When the (110) surface of Hf2MnIr in Fm-3m (no spin) is calculated with r²SCAN, the workfunction is 4.43 eV. When lithium beryllium silicate (Li$_2$BeSiO$_4$) in Pc is calculated with r²SCAN, the shear modulus G is 79 GPa and the Young's modulus E is 193 GPa. We ran at 0 K, r2SCAN+rVV10 on Bi$_3$InSe$_6$ in R3m and found that its largest linear electro-optic coefficient at constant strain is 2.26 pm/V, its highest clamped EO figure of merit n³r is 118.0 pm/V and its clamped n³r/ε in the optimal direction (ε parallel to the applied field) is 5.41 pm/V. When a (10$\bar{1}$2) slab of Y$_4$SnN$_3$ in P6$_3$/mmc is calculated with r²SCAN, the surface energy is 1.45 J m⁻². We ran HSE06 on Zn2SnSiSb4 in I-4 and found that its computed electronic band gap is 0.85 eV. We ran r2SCAN0, of the electrons alone, at long wavelengths on NaAg$_2$GaF$_6$ in P2$_1$/c and found that its birefringence is 0.005 and its refractive index n is 1.524. When Li$_3$Ni$_5$O$_{10}$ in P$\bar{1}$ is calculated with r2SCAN+U, the B$_0$ is 103 GPa. When Ag$_6$MoCl$_{12}$ in R$\bar{3}$ is calculated with HSE06, the computed electronic band gap is 0.00 eV. When Ta$_4$SnC$_2$ in Cmcm is calculated with anisotropic Eliashberg theory in r2SCAN, the anisotropic Eliashberg T$_c$ (r2SCAN) is 3.1 K. When K2BaSnTe4 in I-42m is calculated with MPB, on r2SCAN with the gap of HSE06, the shortest wavelength with anomalous dispersion in a waveguide is 976 nm. When Ba$_3$Y$_4$O$_9$ in R32 (gap: G0W0) is calculated with r2SCAN with the gap of G0W0@r2SCAN, with independent particles, the largest principal refractive index in the long-wavelength limit is 1.91 and the E$_0$ (Wemple-DiDomenico model) is 9.9 eV. We ran Meep, on r2SCAN with the gap of HSE06 on CaTi$_5$O$_{11}$ in Pnma and found that its flat-lens zone efficiency at λ = 532 nm is 41.2 %. We ran r2SCAN+rVV10 on antiperovskite Mg$_3$AsN in Pm$\bar{3}$m and found that its ρ is 3.64 g/cc, its E$_{hull}$ (compound itself excluded from the hull) is -49 meV per atom and its atomisation energy per atom is 3.58 eV atom⁻¹. We ran r²SCAN on Mg$_2$Zn$_3$Al in R$\bar{3}$m and found that its majority-minus-minority spin polarisation of the current is 0.00 %, its min. plasma freq. over all directions is 6.63 eV, its max. eigenvalue of the ω$_p$ tensor is 6.79 eV, its ρλ product is 11.0 10⁻¹⁶ Ω m², its resistivity–mean free path product along the most favorable axis is 11.0 10⁻¹⁶ Ω m² and its ρλ along the worst axis is 11.0 10⁻¹⁶ Ω m². We ran r2SCAN+rVV10 on Cd$_3$TeSe$_2$ in Cc (temperature: 300) and found that its phonon thermal conductivity κ$_{ph}$ in the direction where it is highest, from the Boltzmann equation with r2SCAN at 300 K is 3.34 W/(m K), its average LTC at 300 K excluding isotope scattering, from r2SCAN Boltzmann transport calculations is 3.21 W/(m K), its 4ph scattering rate Γ$_{4ph}$ normalised by the total rate for heat-carrying modes at 300 K (BTE with r2SCAN force constants) is 30.2 %, its mean free path above which phonons carry half of the heat at 300 K (Boltzmann transport, r²SCAN) is 112.4 nm, its lattice thermal conductivity κ$_a$ at 300 K from r2SCAN BTE calculations is 3.32 W/(m K) and its b-axis lattice thermal conductivity at 300 K from the Boltzmann transport equation with r2SCAN is 3.05 W/(m K). We ran r2SCANh on Cu$_2$ZnSiTeSe$_3$ in Cm and found that its volume per atom is 22.4 Å3/atom. We ran r²SCAN on a (11$\bar{2}$4) slab of MoCo$_3$ in P$\bar{6}$m2 and found that its workfunction is 4.03 eV. We ran r²SCAN on the (151) surface of TiCu3Zn in Cmcm and found that its surface energy is 1.84 J m⁻². When a (010) slab of Ga$_2$Al$_4$O$_8$(O$_2$) in Pnnm is calculated with r²SCAN, the surface energy is 1.19 J m⁻². When inverse spinel dizinc stannate in P4$_1$22 (temperature: 300) is calculated with derived from AMSET without the carriers' screening of phonons (r2SCAN's bands fitted to HSE06's, with spin-orbit coupling), and from the phonons' Boltzmann equation (r2SCAN+rVV10), the dimensionless figure of merit at 600 K, optimized over hole concentration, with the phonon thermal conductivity scaled from 300 K is 0.067. We ran r²SCAN on SrAg$_3$F$_6$ in P2$_1$/c (remark: the magnetic order is undecided) and found that its net magnetic moment μ is 0.00 μB per atom. We ran r²SCAN on Y$_3$Ni$_4$Ga$_4$ in Immm and found that its ratio of the second-largest to the largest principal plasma energy is 0.79, its solar-weighted absorptance of a planar surface is 36 %, its T$_{vis}$ (daylight, 10 nm thick film) is 35 %, its LSPR quality factor −ε′/ε″ (λ = 633 nm) is 0.47, its spectral reflectance at 633 nm is 59 % and its absolute reflectance anisotropy between polarizations at 633 nm is 9 points. We ran r2SCAN+rVV10 on Ca$_4$TiN$_4$ in P$\bar{1}$ and found that its volume per atom is 15.5 Å3/atom. As measured, it has a volume of 15.77 Å³/atom (diffraction). When Ba3ZnO4 in R-3c is calculated with HSE06, the computed minimum direct energy gap is 3.50 eV.